{"compound": "NiCoTiHf", "space_group": "#38", "method": "r2SCAN+rVV10", "formation enthalpy [eV per atom]": -0.33}
{"compound": "IrMo", "space_group": "#65", "method": "RPA@r2SCAN", "remark": "doubtful: it includes the strain energy of another functional's geometry", "formation enthalpy [eV per atom]": -0.21}
{"compound": "BeCd₃SeTe₃", "space_group": "#25", "method": "r2SCAN meta-GGA", "formation enthalpy [eV per atom]": -0.57}
{"compound": "MgSrSe₂", "space_group": "#166", "method": "SCAN", "remark": "doubtful: it includes the strain energy of another functional's geometry", "formation enthalpy [eV per atom]": -1.83}
{"compound": "Ag₃Pd", "space_group": "#221", "method": "GGA-PBEsol", "formation enthalpy [eV per atom]": -0.05}
{"compound": "Al₂CTe", "space_group": "#122", "method": "DFT-LDA", "formation enthalpy [eV per atom]": -0.19}
{"compound": "ferroelectric NbLiO₃", "method": "RPA@r2SCAN", "formation enthalpy [eV per atom]": -2.71, "expt.": "formation enthalpy = -1342 kJ/mol, or -2.782 eV/atom (rhombohedral, powder, 298 K, oxide melt solution calorimetry with thermochemical cycle)"}
{"compound": "Sc₃LuN₂O₃", "space_group": "#8", "method": "r2SCAN+D3(BJ)-ATM", "remark": "doubtful: it includes the strain energy of another functional's geometry", "formation enthalpy [eV per atom]": -2.92}
{"compound": "SnSr₂BaO", "space_group": "#123", "method": "r2SCAN meta-GGA", "formation enthalpy [eV per atom]": -1.65}
{"compound": "RuMoW₂", "space_group": "#225", "method": "GGA-PBEsol", "formation enthalpy [eV per atom]": 0.17}
{"compound": "Ni₃Co", "space_group": "#166", "method": "HSE06 hybrid DFT", "formation enthalpy [eV per atom]": -0.04}
{"compound": "MgSiP2", "space_group": "Cm", "method": "DFT-LDA", "formation enthalpy [eV per atom]": -0.37}
{"compound": "CoAg₂SiO₄", "space_group": "#121", "method": "GGA-PBEsol", "formation enthalpy [eV per atom]": -1.16}
{"compound": "MgSc2CSn", "space_group": "P4/mmm", "method": "r2SCAN meta-GGA", "formation enthalpy [eV per atom]": -0.71}
{"compound": "HfTa₃C₄", "space_group": "#47", "method": "GGA-PBEsol", "formation enthalpy [eV per atom]": -0.78}
{"compound": "BeNaP", "space_group": "#194", "method": "HSE06 hybrid DFT", "formation enthalpy [eV per atom]": -0.53}